Computed values

According to DFT-LDA, CsCl-type YIn has a N(E) within ~0.2 eV of EF of 0.460 states/eV per atom and an average Fermi velocity of 4.043 10⁵ m/s. At the DFT (PBEsol) level, half-Heusler ScNiSb (F-43m) shows a lowest zone-center optical phonon frequency (negative if imaginary) of 204.6 cm⁻¹, a lattice thermal conductivity at 300 K, averaged over x, y and z of 15.04 W/mK and a mean phonon thermal conductivity κph at 300 K, excluding phonon-isotope scattering of 15.52 W/mK. In experiments on it, the thermal conductivity is 8.1 W/(m K) (295 K, measured total). According to DFT-LDA, zinc-blende ZnS (F-43m) (at 7.5 GPa) has a cell volume per atom of 17 Å^3/atom. Experimentally, ZnS (F-43m) at ambient pressure has a volume of 19.84 Å³/atom (diffraction). At the PET-MAD-S 1.6 (machine-learned potential) level, TiRhAl2 (No. 156) shows a lowest zone-center optical phonon frequency (negative if imaginary) of 91.03 cm⁻¹. At the DFT (PBEsol) level, Zr2Ag (No. 139) shows an in-plane ρλ product of 15.03 10⁻¹⁶ Ω m² and a ρλ figure of merit for c-axis transport of 12.60 10⁻¹⁶ Ω m². According to DFT (PBEsol), TaNbMoC2 (No. 160) (on the lattice of TaVMoC2) has an avg. NN distance rNN of 2.100 Å and an average nearest-neighbor distance at the 6-coordinate Nb site of 2.176 Å. At the PET-OMAD-S (machine-learned potential) level, WC-type NbN (P-6m2) (+1% biaxial strain in the (11-20) plane) shows a lowest zone-center optical phonon frequency (negative if imaginary) of 486.7 cm⁻¹. According to DFT (PBE), CoCuAl2 (No. 225) has a lowest zone-center optical phonon frequency (negative if imaginary) of 156.5 cm⁻¹. At the MACE-MPA-0 (machine-learned potential) level, La3ScN (Pm-3m) shows a longitudinal acoustic velocity (polycrystalline average) of 3.946 km/s, a polycrystalline shear wave velocity of 2.287 km/s and a ΘD (elastic) of 250.2 K. According to DFT (PBEsol), InAl2N3 (P3m1) has a cell volume per atom of 12 Å^3/atom. At the DFT (PBEsol) level, O3-NaCoO2 (R-3m) (+1% biaxial strain in the (0001) plane) shows a strain energy of 1.954 meV atom⁻¹ and a ⟨σ∥⟩ (tension positive) of 3.644 GPa. At the DFT (PBE) level, hexagonal HfB2 shows a bulk modulus B0 of 253 GPa. In experiments on HfB2 (P6/mmm), the bulk modulus is 282 GPa (powder, radial X-ray diffraction under pressure). At the LDA (VWN) level, GaBP2 (No. 156) shows a calculated band gap of 0.2 eV. According to PET-MAD-S 1.6 (machine-learned potential), BN (F-43m) (-3% biaxial strain in the (110) plane, other dimensions held) has a strain energy of 34.88 meV atom⁻¹ and a ⟨σ∥⟩ (tension positive) of -33.75 GPa. At the DFT (PBEsol) level, NaAs3 (R-3m) shows a cell volume per atom of 33 Å^3/atom. According to DFT (PBEsol), TaP (No. 187) has a ρ_calc of 11.37 g cm⁻³, an avg. NN distance rNN of 2.518 Å, a lattice parameter a of 3.282 Å, a unit cell dimension c of 3.316 Å and an average nearest-neighbor distance at the 6-coordinate Ta site of 2.518 Å. In the lab, TaP (tetragonal, I41md) shows a density of 11.15 g/cm³.